Simulation summary

- ZnCd₃SSe₂Te (#38): Stillinger-Weber (force field) cell volume per atom 27.0 Å3/atom
- ordered HfTe₁.₇₅S₀.₂₅ (#156): rVV10 cell volume per atom 30.6 Å3/atom
- ordered GaAs₀.₈Sb₀.₂ (#119): PBEsol cell volume per atom 23.8 Å3/atom
- Ni₃Sn₂Sb (#63): r²SCAN cell volume per atom 17.0 Å3/atom
- ZrTiWTe₆ (#149): LDA cell volume per atom 24.9 Å3/atom
- Sr6SnGeO2 (Imm2): MACE-MPA-0 (machine-learned potential) cell volume per atom 26.6 Å3/atom
- Al₂SnIBr₅ (#1): r2SCAN+D3(BJ) cell volume per atom 34.0 Å3/atom
- MgTiTa (#129): EAM (force field) cell volume per atom 19.8 Å3/atom
- SrRh2B2 (Fddd): r²SCAN cell volume per atom 15.1 Å3/atom [experimental value: volume 15.02 Å³/atom (diffraction)]
- MnPt₇Si₂ (#139): PET-OMat-S (machine-learned potential) (remark: not the ground state) cell volume per atom 15.6 Å3/atom
- Ca₆SeTe₅ (#12): HSE06 cell volume per atom 31.4 Å3/atom
- HfSe₅ (#63): r2SCAN+D3(BJ)-ATM+SOC cell volume per atom 26.2 Å3/atom
- Ni₂Cu₂Al₃ (#160): PBEsol cell volume per atom 12.6 Å3/atom
- Ti₃AlC (#166): PET-OMat-S (machine-learned potential) cell volume per atom 14.6 Å3/atom
- Pd₂In (#62): PET-OMAD-S (machine-learned potential) cell volume per atom 16.2 Å3/atom
- BaMgSeSO₈ (#146): r²SCAN cell volume per atom 13.2 Å3/atom